## magnesium cadmium zinc selenide Mg2CdZn2Se5 [I-4m2], ε_[100] = +3.6%, uniaxial
DFT (r2SCAN) results
cell volume per atom: 25.6 Å³/atom

## MgSnH6 [R-3]
hybrid DFT (HSE06) results
ΔEf: 0.20 eV atom⁻¹

## BiSbO2Se [Cmmm], -2.25% biaxial strain in the (001) plane, other dimensions held
optB86b-vdW results
calculated electronic band gap: 0.00 eV

## huanzalaite (MgWO4), -0.5% isotropic strain within the (001) plane
M06-SX results
calculated electronic band gap: 5.59 eV
observed: unstrained MgWO4 (P2/c): band gap 4.95 eV (77 K, excitation threshold of thermally stimulated luminescence)